## TbFeO3 (terbium orthoferrite) (space group Pnma)
PBE results
clamped-ion dielectric permittivity ε(∞): 11.4
observed: electronic permittivity 4.81 (orthorhombic perovskite, single crystal, along c, 300 K, infrared reflectivity fit)

## hexagonal perovskite Ba3MgSb2O9
PBE+D3 results
static εr: 20.1
observed: static permittivity 21.5 (ceramic, at 5.1 GHz)

## K3Ta2AsSe11 (space group Cc)
PBE+D3 results
volume per atom: 26.9 Å³ per atom
observed: volume 27.78 Å³/atom (diffraction)

## wurtz-stannite Li2CdGeS4
PBE+D3 results
cell length a: 7.736 Å
b: 6.734 Å
unit-cell parameter c: 6.351 Å
observed: a = 7.737, b = 6.85, c = 6.369 Å (296 K, diffraction, on the paper's own axes)

## Rb3Ta2AsS11 (space group Cc)
revPBE+D3 results
enthalpy of formation: -0.89 eV atom⁻¹

## rock-salt nickelous oxide, using the r2SCAN+U-optimized structure
G0W0@r2SCAN results
calculated band-gap energy: 3.66 eV
observed: band gap 3.7 eV (rock salt)

## Th3P4-type Nd3Te4
r2SCAN+D3 results
enthalpy of formation: -1.71 eV atom⁻¹

## Ti2AlC MAX phase
HSEsol results
T_Debye: 785 K
observed: Debye temperature 746 K (211 MAX phase, calorimetric)

## intermetallic HfMo2 (space group Fd-3m)
revPBE+D3 results
enthalpy of formation: -0.11 eV atom⁻¹
observed: formation enthalpy -19.2 kJ/mol (powder, high-temperature direct synthesis calorimetry)

## bromargyrite (silver monobromide)
MACE-MPA-0 (a learned potential that was trained on PBE), at its own relaxed structure and not DFT's results
enthalpy of formation: -0.33 eV atom⁻¹
observed: formation enthalpy -99.5 kJ/mol, or -0.516 eV/atom (298 K)

## chalcopyrite copper thiogallate
r2SCAN+D3 results
volume per atom: 18.3 Å³ per atom
observed: volume 18.72 Å³/atom (diffraction)

## potassium indium sulfide KInS2 (space group C2/c)
PBE results
cell length a: 11.193 Å
b: 11.196 Å
unit-cell parameter c: 15.246 Å
unit cell parameter beta: 100.78 degrees